Computed values

Within DFT (r2SCAN), monoclinic HfTa2Nb4N7 (space group C2/m, #12) is found to have a theoretical bandgap energy of 0.00 eV. Within WC, tetragonal Y2RhZn (space group P4/mmm, #123) ((001) in-plane biaxial strain of +3%) is found to have a theoretical bandgap energy of 0.00 eV. Within DFT (PBEsol), cubic Li2CuSn (space group F-43m, #216) (with the lattice vectors of Li2AuSn) is found to have a theoretical bandgap energy of 0.00 eV. CsCl-type ruthenium aluminide was studied in SCAN, where its theoretical bandgap energy equals 0.00 eV. In experiments on RuAl (Pm-3m), the band gap is 0 eV (metallic, no gap). Within revTPSS, RuPd2Co3Si3 (space group Amm2) is found to have a theoretical bandgap energy of 0.00 eV. Within WC, monoclinic ZrTi2PtSi4 (space group Pm, #6) is found to have a theoretical bandgap energy of 0.00 eV. monoclinic InGa3As2Sb2 (space group Pm, #6) (+2.25% [001]/[010] shear strain) was studied in revPBE, where its theoretical bandgap energy equals 0.00 eV. Within DFT (PBE), a nanosheet of arsenic trisulfide (As2S3) is found to have a theoretical bandgap energy of 1.97 eV. monoclinic HfTi3O8 (space group C2/m, #12) was studied in GW (G0W0@PBE), where its theoretical bandgap energy equals 3.32 eV. Within HSE06@PBE, trigonal HfZrSe4 (space group P-3m1, #164) ((0001) in-plane biaxial strain of +1.5%) is found to have a theoretical bandgap energy of 0.99 eV. tetragonal Pb2HfZrO6 (space group P4/mmm, #123) was studied in PBE0@PBE, where its theoretical bandgap energy equals 4.20 eV. Within DFT (PBE), gallium arsenide (GaAs) ((001) in-plane biaxial strain of +1%) is found to have a theoretical bandgap energy of 0.00 eV. Experimentally, unstrained GaAs (zincblende, F-43m) has a band gap of 1.42 eV (300 K, spectroscopic ellipsometry).